Simulation summary

According to r²SCAN, LiCu3HfS4 (space group P-43m) has a computed VBM–CBM gap of 2.24 eV.
At the HSE06 level, sodium zinc oxide (Na4ZnO3) (space group #2) shows a computed VBM–CBM gap of 3.01 eV.
At the r²SCAN level, cesium copper arsenide (Cs2CuAs) (space group #63) shows a computed VBM–CBM gap of 1.20 eV.
In the lab, LiZnAs (F-43m) shows a band gap of 1.51 eV (300 K, optical absorption edge). At the HSE06 level, half-Heusler LiZnAs shows a computed VBM–CBM gap of 1.52 eV.